Formula, Symmetry, Case, observed, Method, Remark, Highest-frequency Γ mode without LO–TO splitting [cm-1]
Mg2Si, Fm-3m, +1% uniaxial strain along [111], "unstrained Mg2Si (Fm-3m): highest zone-centre phonon = 266.9 cm⁻¹ (300 K, infrared-active TO mode)", DFT (r2SCAN), without LO-TO splitting, 287